DFT results

Sc6AsP2S3 (C2/m) by GGA-PBEsol → average volume per atom 17.9 Å³ per atom
AuCd2Ga (R3m) by HSE → average volume per atom 22.1 Å³ per atom
TiSnO4 (I41md) by r²SCAN+D3(BJ)-ATM → average volume per atom 11.2 Å³ per atom
Zr3RhZn3Ge2 (P-62m) by r²SCAN → average volume per atom 17.0 Å³ per atom
Au2P2SeS3 (P1) by HSE06+D3(BJ) → average volume per atom 21.0 Å³ per atom
Mg2Sc2Au3Zn (P-4m2) by rev-vdW-DF2 → average volume per atom 18.1 Å³ per atom
ZrTi2N (Cmmm) by r²SCAN → average volume per atom 15.1 Å³ per atom
ZrIr2Zn (P4/mmm), +0.75% biaxial strain in the (110) plane by HSE → average volume per atom 15.6 Å³ per atom
KClF2 (C2/m) by GGA-PBEsol → average volume per atom 22.2 Å³ per atom
AlBN2 (Pmn21), +2% biaxial strain in the (100) plane by r²SCAN → average volume per atom 8.3 Å³ per atom
NbPt2Zn3 (P4/mmm) by AM05 → average volume per atom 14.5 Å³ per atom
molybdenum monophosphide (P-6m2), +1.5% biaxial strain in the (11-20) plane by PET-OMat-S (machine-learned potential) → average volume per atom 14.8 Å³ per atom; vs experiment: unstrained MoP (P-6m2): volume = 14.35 Å³/atom (diffraction)